face-centered cubic Ni by DFT (r2SCAN) → elastic stiffness coefficient c12 175.0 GPa, elastic stiffness coefficient c44 145.6 GPa, largest atomic spin magnetic moment 0.738 Bohr magnetons, ν (Hill average) 0.291, v_L (polycrystal) 6.261 km/s, v_t (polycrystal) 3.401 km/s; vs experiment: C12 150.8 GPa (0 K), C44 118 GPa (fcc, single crystal), ordered moment 0.62 μB (for Ni, neutron scattering), Poisson's ratio 0.31 (fcc, 298 K), longitudinal speed of sound 5.63 km/s (293 K, isotropic solid), transverse speed of sound 3 km/s (polycrystal, 295 K)
Er [Fm-3m] by DFT-PBEsol (remark: not the ground state) → elastic stiffness coefficient c12 21.20 GPa, elastic stiffness coefficient c44 24.02 GPa, largest atomic spin magnetic moment 2.346 Bohr magnetons; vs experiment: Er (phase not stated): ordered moment 9 μB (for Er, 4.2 K, neutron diffraction)
Co [Fm-3m] by WC → elastic stiffness coefficient c12 194.9 GPa, largest atomic spin magnetic moment 1.615 Bohr magnetons; vs experiment: C12 160 GPa (298 K); Co (cubic close-packed (fcc), nanocrystalline, Fm-3m): ordered moment 1.8 μB (film, 21.6 nm, for Co, 300 K, SQUID magnetometry)
Fe [Im-3m, cubic] by DFT (LDA) → elastic stiffness coefficient c12 195.7 GPa, elastic stiffness coefficient c44 150.9 GPa, largest atomic spin magnetic moment 1.926 Bohr magnetons; vs experiment: C12 141 GPa (α, single crystal), C44 118 GPa (bcc, single crystal, 298 K), ordered moment 2.2 μB (for Fe, neutron scattering)
AuMn [Pm-3m, cubic], on the lattice of NiMn by DFT (r2SCAN) → elastic stiffness coefficient c12 404.3 GPa, elastic stiffness coefficient c44 198.7 GPa, largest atomic spin magnetic moment 3.740 Bohr magnetons, ν (Hill average) 0.414; vs experiment: unstrained AuMn (distorted CsCl type, P4/mmm): ordered moment 3.5 μB (for Mn)
ReFe2Si [Fm-3m, cubic] by DFT-PBEsol → elastic stiffness coefficient c12 280.0 GPa, elastic stiffness coefficient c44 108.8 GPa, largest atomic spin magnetic moment 1.194 Bohr magnetons, isotropically averaged Drude plasma energy 4.245 eV, ⟨ρλ⟩ (orientational average) 10.30 10⁻¹⁶ Ω m², ν (Hill average) 0.413
WCo [P-6m2, hexagonal], on the lattice of WRu by DFT-PBEsol → elastic stiffness coefficient c12 240.5 GPa, elastic stiffness coefficient c13 69.40 GPa, elastic stiffness coefficient c33 285.8 GPa, elastic stiffness coefficient c44 68.91 GPa, largest atomic spin magnetic moment 0.808 Bohr magnetons, ν (Hill average) 0.418
PdNi [P-3m1] by DFT-PBEsol → elastic stiffness coefficient c12 165.1 GPa, elastic stiffness coefficient c13 153.6 GPa, elastic stiffness coefficient c33 312.9 GPa, elastic stiffness coefficient c44 45.08 GPa, largest atomic spin magnetic moment 0.786 Bohr magnetons, isotropically averaged Drude plasma energy 5.857 eV